Calculated properties

Cu2WP2Cl2, two-dimensional structure
functional: PBEsol0
calculated largest spacing between adjacent energy levels near the Fermi level: 2.280 eV
calculated electronic gap between occupied and empty levels: 2.280 eV

CdI2-type hafnium(IV) selenide, neutral selenium vacancy defect, 27-atom supercell
functional: PBE+D3(BJ)
calculated largest spacing between adjacent energy levels near the Fermi level: 0.706 eV
calculated electronic gap between occupied and empty levels: 0.000 eV
experimental value: undoped HfSe2 (P-3m1): band gap = 1.1 eV

Cd5S3Se2 [R3m]
functional: DFT (r2SCAN)
calculated largest spacing between adjacent energy levels near the Fermi level: 1.157 eV
calculated electronic gap between occupied and empty levels: 1.157 eV

BAl3P2As2 [P3m1], neutral phosphorus vacancy defect (next to 4 Al), 32-atom supercell
functional: hybrid DFT (HSE06)
calculated largest spacing between adjacent energy levels near the Fermi level: 0.324 eV
calculated electronic gap between occupied and empty levels: 0.000 eV

AgNO2 (silver(I) nitrite) [Imm2]
functional: DFT-LDA
calculated largest spacing between adjacent energy levels near the Fermi level: 1.030 eV
calculated electronic gap between occupied and empty levels: 1.030 eV

BSbO4 [I-4]
functional: DFT-LDA
calculated largest spacing between adjacent energy levels near the Fermi level: 2.712 eV
calculated electronic gap between occupied and empty levels: 2.712 eV

GeSi5 [P2/m], neutral silicon vacancy defect (site 3 of 5), 24-atom supercell
functional: GFN1-xTB (tight binding)
remark: doubtful: the cell, or its vacuum, may be too small for this result
calculated largest spacing between adjacent energy levels near the Fermi level: 0.348 eV
calculated electronic gap between occupied and empty levels: 0.348 eV

ZrSeF2 [P4/mmm]
functional: HSE06@PBE
calculated largest spacing between adjacent energy levels near the Fermi level: 1.776 eV
calculated electronic gap between occupied and empty levels: 1.776 eV

zinc-blende tin monocarbide [F-43m], boron-for-carbon substitution, B doping level: 25%
functional: DFT (PBEsol)
remark: doubtful
calculated largest spacing between adjacent energy levels near the Fermi level: 0.216 eV

Cs2PbO3 [Cmcm]
functional: DFT (PBE)
calculated largest spacing between adjacent energy levels near the Fermi level: 1.665 eV
calculated electronic gap between occupied and empty levels: 1.665 eV

delafossite AgInO2 [R-3m]
functional: PBE+D3(BJ)
calculated largest spacing between adjacent energy levels near the Fermi level: 0.230 eV
calculated electronic gap between occupied and empty levels: 0.230 eV
experimental value: band gap = 1.9 eV (α, delafossite)

GaAlN2 [P3m1], Zn substituting for Ga (site 2 of 4), 25% Zn
functional: DFT (r2SCAN)
calculated largest spacing between adjacent energy levels near the Fermi level: 2.490 eV
calculated electronic gap between occupied and empty levels: 0.000 eV